r²SCAN+D3(BJ) run on RbK2TeH (P4/mmm) finished: theoretical width of the largest electronic gap close to E_F = 3.201 eV, theoretical highest occupied to lowest unoccupied eigenvalue gap = 3.201 eV
r²SCAN+D4 run on Cs2NaGaF6 (R-3m) finished: theoretical width of the largest electronic gap close to E_F = 7.349 eV, theoretical highest occupied to lowest unoccupied eigenvalue gap = 7.349 eV
B3LYP run on LiTl2FeF6 (Fm-3m), neutral interstitial He, 30-atom supercell finished: theoretical width of the largest electronic gap close to E_F = 3.730 eV, theoretical highest occupied to lowest unoccupied eigenvalue gap = 3.730 eV, total magnetic moment per cell = 15 μ_B, largest local magnetic moment (spin contribution) = 4.208 μ_B
hybrid DFT (HSE06) run on CsAcS2 (R3m), neutral Ac-on-Cs antisite defect, 28-atom supercell (remark: doubtful: the moment doesn't fit the electron count, so bands are partly filled on this k-mesh) finished: theoretical width of the largest electronic gap close to E_F = 3.009 eV, theoretical highest occupied to lowest unoccupied eigenvalue gap = 0.000 eV, total magnetic moment per cell = 1.25 μ_B, largest local magnetic moment (spin contribution) = 0.270 μ_B
rVV10 run on ordered GaSe0.75S0.25 (Pmc2_1), As substitutional on Se (site 3 of 3), 1 in every 12 substituted finished: theoretical width of the largest electronic gap close to E_F = 0.276 eV, theoretical highest occupied to lowest unoccupied eigenvalue gap = 0.000 eV
hybrid DFT (HSE06) run on ZnGaNO (Pca2_1), Ge substitutional on Ga, 1 in every 8 substituted finished: theoretical width of the largest electronic gap close to E_F = 2.448 eV, theoretical highest occupied to lowest unoccupied eigenvalue gap = 0.000 eV
r²SCAN+D3(BJ)-ATM run on BaLaAgS3 (Cmcm), Br substitutional on S (5-fold site), 1 in every 18 substituted finished: theoretical width of the largest electronic gap close to E_F = 2.133 eV, theoretical highest occupied to lowest unoccupied eigenvalue gap = 0.000 eV
hybrid DFT (HSE06) run on MgZrSi2O7 (C2), neutral interstitial H, 33-atom supercell finished: theoretical width of the largest electronic gap close to E_F = 4.811 eV, theoretical highest occupied to lowest unoccupied eigenvalue gap = 1.591 eV, total magnetic moment per cell = 1 μ_B, largest local magnetic moment (spin contribution) = 0.690 μ_B
GW (G₀W₀@PBEsol) run on S (sulfur) (P3_221) finished: theoretical width of the largest electronic gap close to E_F = 3.169 eV, theoretical highest occupied to lowest unoccupied eigenvalue gap = 3.169 eV; vs experiment: S (Fddd): band gap = 2.6 eV (300 K)
hybrid DFT (HSE06) run on ordered Sc0.625In0.375N (Pmmm), neutral Sc-site vacancy (site 1 of 2), 32-atom supercell finished: theoretical width of the largest electronic gap close to E_F = 1.786 eV, theoretical highest occupied to lowest unoccupied eigenvalue gap = 0.000 eV
PBEsol+U run on LaCuO2 (P6_3/mmc), Lu substitutional on La, 1 in every 8 substituted finished: theoretical width of the largest electronic gap close to E_F = 2.897 eV, theoretical highest occupied to lowest unoccupied eigenvalue gap = 2.897 eV
GW (G₀W₀@PBEsol) run on pinchite (Hg5O4Cl2) finished: theoretical width of the largest electronic gap close to E_F = 1.064 eV, theoretical highest occupied to lowest unoccupied eigenvalue gap = 1.064 eV
PBEsol0 run on BaBF5 (Pmn2_1), Si substitutional on B, 1 in every 4 substituted finished: theoretical width of the largest electronic gap close to E_F = 4.733 eV, theoretical highest occupied to lowest unoccupied eigenvalue gap = 3.877 eV, total magnetic moment per cell = 1 μ_B, largest local magnetic moment (spin contribution) = 0.303 μ_B
RS-DDH run on α-cristobalite silica finished: theoretical width of the largest electronic gap close to E_F = 10.13 eV, theoretical highest occupied to lowest unoccupied eigenvalue gap = 10.13 eV; vs experiment: SiO2 (α-quartz, P3121): band gap = 8.9 eV
GW (G₀W₀@r²SCAN) run on MgHg3Zn2S6 (Cm) finished: theoretical width of the largest electronic gap close to E_F = 1.481 eV, theoretical highest occupied to lowest unoccupied eigenvalue gap = 1.481 eV
hybrid DFT (HSE06) run on β-HgS (F-43m), Pd substituting for Hg, 1 in 16 (remark: doubtful: a hybrid seldom loses a moment, so this one has probably kept a false state from its start) finished: theoretical width of the largest electronic gap close to E_F = 0.254 eV, theoretical highest occupied to lowest unoccupied eigenvalue gap = 0.000 eV, total magnetic moment per cell = 0.000 μ_B, largest local magnetic moment (spin contribution) = 0.000 μ_B; vs experiment: HgS (F-43m): optical gap = 0.54 eV (film, absorption edge from transmission and reflection)
hybrid DFT (HSE06) run on SnGe7Se7Te (Pmm2) finished: theoretical width of the largest electronic gap close to E_F = 0.261 eV, theoretical highest occupied to lowest unoccupied eigenvalue gap = 0.261 eV
RS-DDH run on Rb2CdNiF6 (Fm-3m), In substitutional on Ni, 1 in every 4 substituted (remark: not the ground state; doubtful: the moment doesn't fit the electron count, so bands are partly filled on this k-mesh) finished: theoretical width of the largest electronic gap close to E_F = 5.658 eV, theoretical highest occupied to lowest unoccupied eigenvalue gap = 0.000 eV, total magnetic moment per cell = 6 μ_B, largest local magnetic moment (spin contribution) = 1.819 μ_B
evGW0@r²SCAN run on Mg4Sn3Ge3O16 (P3m1), neutral O-site vacancy (next to 3 Ge and 1 Mg), 26-atom supercell finished: theoretical width of the largest electronic gap close to E_F = 4.338 eV, theoretical highest occupied to lowest unoccupied eigenvalue gap = 4.338 eV
r²SCAN+D3(BJ) run on BaSrNCl (R3m), neutral Sr-site vacancy, 28-atom supercell finished: theoretical width of the largest electronic gap close to E_F = 1.477 eV, theoretical highest occupied to lowest unoccupied eigenvalue gap = 0.413 eV
hybrid DFT (HSE06) run on InAl5As6 (C2), Cd substitutional on In, 1 in every 4 substituted finished: theoretical width of the largest electronic gap close to E_F = 1.939 eV, theoretical highest occupied to lowest unoccupied eigenvalue gap = 0.000 eV
hybrid DFT (HSE06) run on Cd2Zn4S5Se (Cm), neutral Cd interstitial, 36-atom cell finished: theoretical width of the largest electronic gap close to E_F = 1.004 eV, theoretical highest occupied to lowest unoccupied eigenvalue gap = 0.399 eV
DFT (r2SCAN) run on AuInTe2, neutral Au vacancy in a sheet, 32-atom cell finished: theoretical width of the largest electronic gap close to E_F = 0.847 eV, theoretical highest occupied to lowest unoccupied eigenvalue gap = 0.847 eV
hybrid DFT (HSE06) run on NaAlPO4F (C2/c), As substitutional on P, 1 in every 4 substituted finished: theoretical width of the largest electronic gap close to E_F = 6.922 eV, theoretical highest occupied to lowest unoccupied eigenvalue gap = 6.922 eV
DD-RSH-CAM run on Mo2SSe2Te (Pmn2_1) finished: theoretical width of the largest electronic gap close to E_F = 0.894 eV, theoretical highest occupied to lowest unoccupied eigenvalue gap = 0.894 eV
hybrid DFT (HSE06) run on NaBa4CuC2O10 (I-42m), neutral O interstitial, 36-atom cell finished: theoretical width of the largest electronic gap close to E_F = 2.855 eV, theoretical highest occupied to lowest unoccupied eigenvalue gap = 2.855 eV
DFT (r2SCAN) run on Ca3SiO (Pm-3m), neutral Si vacancy, 40-atom cell (remark: doubtful: the moment doesn't fit the electron count, so bands are partly filled on this k-mesh) finished: theoretical width of the largest electronic gap close to E_F = 0.283 eV, theoretical highest occupied to lowest unoccupied eigenvalue gap = 0.000 eV; vs experiment: undoped Ca3SiO (Pnma): band gap = 0.87 eV (powder, diffuse reflectance)
DFT (r2SCAN) run on Ba2CrNbO6 (Fm-3m), neutral Ba-site vacancy, 40-atom supercell (remark: not the ground state) finished: theoretical width of the largest electronic gap close to E_F = 1.737 eV, theoretical highest occupied to lowest unoccupied eigenvalue gap = 0.000 eV
HSE03 run on InCuFe2Se4 (I-42m) finished: theoretical width of the largest electronic gap close to E_F = 1.478 eV, theoretical highest occupied to lowest unoccupied eigenvalue gap = 1.478 eV, largest local magnetic moment (spin contribution) = 3.506 μ_B
r²SCAN0 run on NaC (sodium carbide) (Immm), Ba substitutional on Na, 1 in every 16 substituted (remark: doubtful: the moment doesn't fit the electron count, so bands are partly filled on this k-mesh) finished: theoretical width of the largest electronic gap close to E_F = 4.162 eV, theoretical highest occupied to lowest unoccupied eigenvalue gap = 0.000 eV, total magnetic moment per cell = 0.750 μ_B, largest local magnetic moment (spin contribution) = 0.062 μ_B
hybrid DFT (HSE06) run on BaSrGa4O8 (Imm2), neutral interstitial Cu, 28-atom supercell finished: theoretical width of the largest electronic gap close to E_F = 4.011 eV, theoretical highest occupied to lowest unoccupied eigenvalue gap = 0.000 eV
DFT (r2SCAN) run on Zn5SSe2Te2 (Cm) finished: theoretical width of the largest electronic gap close to E_F = 1.548 eV, theoretical highest occupied to lowest unoccupied eigenvalue gap = 1.548 eV